formula & space group & system & method & remark & result & expt. \\
\hline
PbSnCdS3 & I4mm & - & PET-OMAD-S (machine-learned potential) & - & V/N 23.3 Å³/atom & - \\
Ni$_{3}$Zn$_{3}$Ge$_{2}$ & Pm & - & GGA-PBEsol & - & computed band-gap energy 0.00 eV & - \\
NbTa$_{2}$Si$_{6}$ & C222 & - & revTPSS & doubtful: it includes the strain energy of another functional's geometry & formation energy from the elements -0.65 eV atom⁻¹ & - \\
alpha-quartz GeO2 & P3221 & -1% biaxial strain in the (10-10) plane & GGA-PBE & doubtful & directional harmonic mean hole mass ⟨1/m$_{h}$*⟩⁻¹ 4.553 m₀ & - \\
Y2Mn2O7 & Fd-3m & no spin & GGA-PBEsol & - & V/N 10.7 Å³/atom & Y2Mn2O7 (Fd-3m): volume 11.03 Å³/atom (diffraction) \\
WAl3N2 & Imm2 & - & GGA-PBEsol & doubtful: it includes the strain energy of another functional's geometry & formation energy from the elements -0.27 eV atom⁻¹ & - \\
MgGeO$_{3}$ (magnesium metagermanate) & C2/c & - & PBE0@PBE & - & computed lowest direct band-gap energy E$_{dir}$ 5.677 eV & MgGeO3 (Pbca): optical gap 5.68 eV (polycrystal, 295 K, diffuse reflectance) \\
ordered In$_{0.5}$GaAl$_{0.5}$O$_{3}$ & R3 & -1% uniaxial strain along [0001] & GGA-PBE & - & average transverse strain 0.218 % & - \\
SrCaCo2O4 & I4/mmm & - & SevenNet-0 (machine-learned potential) & - & polycrystalline shear modulus in the Voigt-Reuss-Hill approximation 39.14 GPa; E$_{Hill}$ 102.9 GPa; c$_{11}$ 220.2 GPa; c$_{12}$ 60.84 GPa; c$_{13}$ 42.72 GPa; c$_{33}$ 130.1 GPa & - \\
Si$_{5}$C & I$\bar{4}$m2 & +2% uniaxial strain along [001], other dimensions held & DFT-LDA & - & computed band-gap energy 0.00 eV & - \\
ordered Sn$_{0.75}$Ge$_{0.25}$Se$_{2}$ & C2/m & - & HSE06+D3(BJ) & doubtful: the k-points may have missed a band edge, or a crossing of bands & computed band-gap energy 0.85 eV & - \\
4H-silicon carbide & - & +3% biaxial strain in the (0001) plane & Vashishta (force field) & - & elastic strain energy 23.80 meV/atom; ⟨σ$_{∥}$⟩ (tension positive) 11.55 GPa & - \\
L12 Pt3Fe & Pm-3m & - & SevenNet-0 (machine-learned potential) & not the ground state & speed of sound (longitudinal, polycrystalline) 4.304 km/s; polycrystalline shear wave velocity 1.757 km/s; Debye temperature derived from elastic moduli 242.2 K & - \\
HfNbS4 & - & sheet, on the lattice of HfNbSe4 & WC & - & density of states N(E) averaged over approximately E$_{F}$ ± 0.2 eV 0.488 states/eV per atom & - \\
ordered Cd$_{0.8}$Zn$_{0.2}$S$_{0.4}$Se$_{0.6}$ & Imm2 & - & GGA-PBEsol & - & formation energy from the elements -0.60 eV atom⁻¹ & - \\
BaSn$_{2}$PAs & P4mm & at 1.5 GPa & r²SCAN & - & V/N 32.8 Å³/atom & - \\
Cd2TeSe & P-4m2 & -1.5% biaxial strain in the (001) plane & CHGNet 0.3.0 (machine-learned potential) & - & V/N 32.8 Å³/atom & - \\
HfPtSi$_{2}$ & Pmn2$_{1}$ & -2.4% biaxial strain in the (001) plane & GGA-PBE & - & V/N 15.4 Å³/atom & - \\
SnTiN$_{2}$ & R$\bar{3}$m & at 15 GPa & GGA-PBEsol & - & a-axis length 3.008 Å; c-axis lattice parameter 17.07 Å; theoretical density 7.245 g/cm^3; mean nearest-neighbour (NN) spacing 2.160 Å; shortest Sn nearest-neighbour distance 2.454 Å; d$_{max}$ from Sn to its first coordination shell 2.454 Å & - \\
Li$_{3}$PS$_{4}$ (lithium thiophosphate) & I$\bar{4}$2m & - & r²SCAN & - & lowest zone-center optical phonon frequency (negative if imaginary) 104.0 cm-1 & - \\
sapphire (aluminum oxide) & - & - & DFT-LDA & - & V/N 8.3 Å³/atom & volume 8.49 Å³/atom (298 K, diffraction) \\
MnFeC2O6 & R-3 & - & GGA-PBE & - & formation energy from the elements -1.33 eV atom⁻¹ & - \\
K$_{2}$AuYCl$_{6}$ & Fm$\bar{3}$m & - & r²SCAN & - & directional harmonic mean hole mass ⟨1/m$_{h}$*⟩⁻¹ 0.866 m₀ & - \\
Al$_{3}$NP$_{2}$ & I$\bar{4}$m2 & - & GGA-PBE & - & Debye temperature derived from elastic moduli 603.8 K & - \\
TiSiO$_{4}$ (titanium orthosilicate) & P2 & -3.6% uniaxial strain along [010] & rigid-ion Morse (force field) & - & V/N 16.0 Å³/atom & - \\
Hf3C2N & C2/m & +2.25% biaxial strain in the (010) plane, other dimensions held & r²SCAN & - & mean nearest-neighbour (NN) spacing 2.313 Å; shortest Hf nearest-neighbour distance 2.295 Å; d$_{max}$ from Hf to its first coordination shell 2.363 Å & - \\
Al$_{2}$S$_{3}$ (aluminium sulfide) & R$\bar{3}$c & - & DFT-LDA & - & V/N 16.9 Å³/atom & - \\
NaAgCr$_{2}$F$_{8}$ & Immm & - & GGA-PBEsol & - & formation energy from the elements -2.32 eV atom⁻¹ & - \\
Li2TaNbO6 & R-3 & +1.5% uniaxial strain along [0001] & SevenNet-l3i5 (machine-learned potential) & - & V/N 11.1 Å³/atom & - \\
WMoTe4 & P-6m2 & - & LDA (VWN) & - & effective mass of electrons 0.46 m₀ & - \\
Cu$_{4}$SnP$_{10}$ & R3m & - & PBEsol+D3(BJ) & doubtful: it includes the strain energy of another functional's geometry & formation energy from the elements -0.10 eV atom⁻¹ & - \\
La$_{2}$Au$_{2}$MgSn & P3m1 & - & PET-OMat-S (machine-learned potential) & - & V/N 26.8 Å³/atom & - \\